At the GGA-PBEsol level, zinc-blende AlAs (space group F-43m) shows a bulk modulus of 72 GPa. In experiments on it, the bulk modulus is 77 GPa (zincblende).

At the PET-OMAD-S (machine-learned potential) level, TaRuCo2 (space group P4/mmm) shows a bulk modulus of 253 GPa.

According to PET-OMAD-S (machine-learned potential), cubic ScAs (space group Fm3̄m, no. 225) (on the lattice of ScS) has a bulk modulus of 158 GPa.

At the GGA-PBE level, NaCl-type TlBr shows a bulk modulus of 16 GPa. Experimentally, TlBr (CsCl type, Pm-3m) has a bulk modulus of 22.25 GPa (single crystal, 298 K, adiabatic, ultrasonic pulse).

According to LDA, KInSe2 (space group I4/mcm) has a bulk modulus of 28 GPa.

At the PET-OMAD-S (machine-learned potential) level, NaCl-type KI (at 2 GPa) shows a bulk modulus of 21 GPa. When KI (Fm-3m) at ambient pressure is measured, the bulk modulus is 11.9 GPa (single crystal, 298 K, from single-crystal elastic constants).

According to GGA-PBEsol, tetragonal Cs₂HF (space group P4/mmm, no. 123) has a bulk modulus of 17 GPa.

According to GGA-PBEsol, TiAlN2 (space group P-4m2) has a bulk modulus of 200 GPa.

At the r²SCAN level, cubic Laves phase LaMg₂ shows a bulk modulus of 37 GPa.

At the GGA-PBEsol level, B1 RbCl shows a bulk modulus of 17 GPa. In experiments on it, the bulk modulus is 18.7 GPa (4.2 K).

According to SevenNet-l3i5 (machine-learned potential), rhombohedral ZrHfC (space group R3m, no. 160) has a bulk modulus of 120 GPa.

At the GGA-PBE level, Hg4TeS3 (space group P-43m) shows a bulk modulus of 46 GPa.